Within LDA, TlK2PO4 (Imm2, no. 44) (remark: doubtful) is found to have a directionally averaged hole effective mass (harmonic mean) of 1.454 m₀.
Within HSE, RhKRb2F6 (Fm-3m, no. 225) is found to have a volume per atom of 18 Å3/atom. As measured, it has a volume of 17.48 Å³/atom (diffraction).
Within r2SCAN+SOC, Ag substituting for Cu in BaCuBi (P-6m2) (1 in 8) is found to have a substitution energy of -0.3 eV.
Within GGA-PBEsol, ruthenium-site palladium in RuSrO3 (I4/mcm, no. 140) (1 in 8) (remark: doubtful) is found to have a substitution energy of 1.8 eV.
Within GGA-PBEsol, CrTi5N6 (C2/m, no. 12) (remark: not the ground state) is found to have a length of lattice vector a of 5.123 angstrom, a b of 8.883 angstrom and a length of lattice vector c of 5.117 angstrom.
K2Ca2SbBi (P4mm, no. 99) was studied in B1WC, where its calculated largest gap near EF equals 1.891 eV and its calculated electronic gap between occupied and empty levels equals 1.891 eV.
Sn2Nb (Fddd, no. 70) was studied in r²SCAN, where its density of states within about 0.4 eV of the Fermi energy equals 0.495 states/eV per atom, its G_Hill equals 48.45 GPa, its VRH-averaged elastic modulus E equals 125.8 GPa, its Poisson's ratio (Voigt–Reuss–Hill average) equals 0.298, its longitudinal wave speed cL in a polycrystal equals 4.556 km s⁻¹ and its transverse elastic wave velocity in the polycrystal equals 2.443 km s⁻¹.
Within PET-OMat-S (machine-learned potential), a neutral barium self-interstitial in NbTiBa2O6 (Fm-3m, no. 225) (30-atom cell, from the pure elements) is found to have a defect formation energy of 10.7 eV.
Within HSE, zirconium-site tungsten in InFe2Zr2 (P4/mbm, no. 127) (1 in 12) (remark: doubtful: the cells may be in different spin or electronic states, so their differences needn't come from the stated change) is found to have a density of states within about 0.4 eV of the Fermi energy of 0.460 states/eV per atom, a spin polarization near the Fermi level of 0.04 %, a total magnetic moment per cell of 25.63 Bohr magnetons and a maximum atom-resolved spin moment of 3.031 Bohr magnetons.
The (110) face of PtCs2F6 (Fm-3m, no. 225) (12.7 Å film) was studied in r²SCAN, where its specific surface energy equals 0.2 J/m2.
The (110) face of CuScSrTe3 (Cmcm, no. 63) (12.1 Å film) was studied in HSE, where its CBM depth below vacuum equals 3.5 eV.
Within r²SCAN, the (001) surface of Nb2NiGe2 (C2/m) (8.2 Å film) is found to have a work function Φ of 4.1 eV.
Within rVV10, hexagonal Sb2Te (P-3m1) (remark: doubtful) is found to have a density of states within about 0.4 eV of the Fermi energy of 0.161 states/eV per atom.
Within r²SCAN, antimony-site lead in half-Heusler RhZrSb (25% Pb) is found to have a calculated largest gap near EF of 1.161 eV and a calculated electronic gap between occupied and empty levels of 0.000 eV.
A (110) film of GaN (about 8 Å thick, with In for the outermost Ga) was studied in GGA-PBEsol, where its density of states within about 0.2 eV of the Fermi energy equals 0.146 states/eV per atom.
Within LDA, Fe2Rh2Ca2As3P (C2, no. 5) is found to have a density of states within about 0.4 eV of the Fermi energy of 0.671 states/eV per atom.
Nitrogen-site selenium (site 3 of 3) in α-P3N5 (C2/c, no. 15) (1 in 30) was studied in MS2, where its total magnetic moment per cell equals 1 Bohr magnetons and its maximum atom-resolved spin moment equals 0.167 Bohr magnetons.
Within r2SCAN+rVV10, W substituting for Hf in HfTe3 (P21/m) (1 in 8) is found to have a length of lattice vector a of 5.874 angstrom, a b of 3.879 angstrom, a length of lattice vector c of 10.17 angstrom, an average nearest-neighbor distance at the 8-coordinate dopant site of 2.894 angstrom and a per-atom volume change ΔV/V0 of -1.103 %.
Cr substituting for V in VPt9Pd2 (P4/mmm) (1 in 4) was studied in r²SCAN (remark: doubtful: the cells may be in different spin or electronic states, so their differences needn't come from the stated change), where its substitution energy equals 0.4 eV.
Neutral antisite gallium on the scandium sublattice in GaIn3Sc2N6 (C2/m, no. 12) (36-atom cell) was studied in r²SCAN (remark: doubtful: the cells may differ in a second way, such as a distortion that only some of them made, so their differences needn't come from the stated change), where its maximum displacement of a host atom from its unrelaxed position equals 0.250 angstrom.
Within r2SCAN+D3(BJ), copper-site cadmium in AlCuPt2 (P4/mmm, no. 123) (1 in 8) is found to have a substitution energy of 0.5 eV.
Within rVV10, a sheet of ScSbSe3 (P21/m, no. 11) (1 layer) is found to have a CBM depth below vacuum of 4.7 eV.
Within GGA-PBEsol, titanium-site indium in TiHf2GeO8 (Pmmm, no. 47) (1 in 4) is found to have a substitution energy of 6.4 eV.
A sheet of MnTeMoO6 (P21212) (2 layers) was studied in r2SCAN+rVV10 (remark: not the ground state), where its CBM depth below vacuum equals 4.9 eV.
Within HSE, the (100) face of stannite InZn2CuS4 (I-42m, no. 121) (8.1 Å film) is found to have an ionization potential (IP) of 5.7 eV.
Within MACE-MPA-0 (machine-learned potential), the (100) face of Sc2Ba2Sb2P (I4/mmm, no. 139) (7.4 Å film) is found to have a specific surface energy of 0.6 J/m2.
4Hc-TaSe2 was studied in r2SCAN+rVV10, where its density of states within about 0.4 eV of the Fermi energy equals 0.651 states/eV per atom.
Within LDA, Al6AgCa (P4/mmm, no. 123) is found to have a density of states within about 0.4 eV of the Fermi energy of 0.269 states/eV per atom.
Ag substituting for Sn in cubic BaSnO3 (Pm-3m) (1 in 7) was studied in HLE16, where its calculated largest gap near EF equals 1.051 eV and its calculated electronic gap between occupied and empty levels equals 0.000 eV. Experimentally, undoped BaSnO3 (perovskite, Pm-3m) has a band gap of 3.1 eV.
GaSO3H (P-1, no. 2) was studied in vdW-DF-cx, where its calculated band gap equals 3.8 eV.
Within HSEsol, HoKS2 (R-3m, no. 166) (remark: not the ground state) is found to have a maximum atom-resolved spin moment of 3.996 Bohr magnetons.
Within r²SCAN, the (10-11) face of Bi2Sn4P (R-3m, no. 166) (7.4 Å film) is found to have an average distance from each atom to its closest neighbor of 2.851 angstrom, a height difference between the highest and lowest nuclei in the film of 5.939 angstrom and a shortest interatomic contact of 2.561 angstrom.